C1 Ge3 Si8 (Cm, #8), -3% [100] uniaxial strain
functional: LDA+SOC
density of states within about 0.4 eV of the Fermi level: 0.089 states/eV per atom

cuprite (copper(I) oxide)
functional: GGA-PBE
calculated band gap: 0.38 eV
measured: band gap 2.17 eV (cuprite, single crystal, 1.2 K, optical absorption)

Ge1 Si1 (P3̄m1, #164)
functional: GGA-PBE
remark: doubtful: the gap is so narrow that the bands may be crossed or inverted
calculated band gap: 0.03 eV
measured: Si0.5Ge0.5 (alloy, amorphous): optical gap 1.43 eV (film, hydrogenated a-Si,Ge:H, about 50 at.% Ge, magnetron sputtered, Tauc plot)

Co5 Ir1 (Amm2, #38), P = 3 GPa
functional: GGA-PBE
volume: 11.4 Å³/atom

Bi1 Rb1 Te2 (P6₃/mmc, #194)
functional: GGA-PBE
hole mass (harmonic mean over directions): 1.163 m_e
shear modulus (Hill average): 13.87 GPa
Young's modulus (Hill average): 34.98 GPa
elastic constant C11: 41.98 GPa
elastic constant C12: 15.54 GPa

Ag1 K1 O6 Se1 (P312, #149), P = 12 GPa
functional: PBEsol+D3(BJ)
hole mass (harmonic mean over directions): 3.031 m_e

scrutinyite-type stannic oxide
functional: PET-OMat-S+D3(BJ) (machine-learned potential)
bulk modulus: 175 GPa
measured: bulk modulus 208 GPa (powder, X-ray diffraction in a diamond anvil cell)

O3 Sb1 Tl1 (R3̄, #148)
functional: GGA-PBE
calculated band gap: 2.55 eV

Hg1 Te4 Zn3 (Amm2, #38), -3% [010] uniaxial strain, lateral dimensions fixed
functional: DFT-LDA
hole mass (harmonic mean over directions): 0.167 m_e
energy relative to the unstrained cell: 7.493 meV/atom
uniaxial stress, positive in tension: -2.824 GPa

Ho1 In4 Mn4 Sn2 (I4̄2m, #121)
functional: GGA-PBE
volume: 21.1 Å³/atom

AlCu (R-3m)
functional: GGA-PBE
volume: 14.0 Å³/atom
measured: AlCu (C2/m): volume 14.03 Å³/atom (diffraction)

scandium mononitride (ScN) (P6̄m2, #187)
functional: GGA-PBE
volume: 11.8 Å³/atom
measured: ScN (Fm-3m): volume 11.46 Å³/atom (diffraction)

La2IrFeO6 (P21/c)
functional: PBE+U
largest spin moment on one atom: 4.200 μB

lutetia (Lu₂O₃) (R3̄c, #167)
functional: GGA-PBE
density: 9.725 g/cm³
mean distance to the nearest neighbour: 2.183 Å
lattice constant a: 5.630 Å
lattice constant c: 14.85 Å
mean distance from the Lu site to its 6 nearest neighbours: 2.240 Å
measured: Lu2O3 (bcc, Ia-3): density 9.42 g/cm³

ZrTaTi2Si4 (Pmmm)
functional: revTPSS
remark: doubtful: it includes the strain energy of another functional's geometry
formation energy: -0.56 eV/atom

Ga3 In1 N4 (Cm, #8)
functional: CHGNet 0.3.0 (machine-learned potential)
volume: 12.7 Å³/atom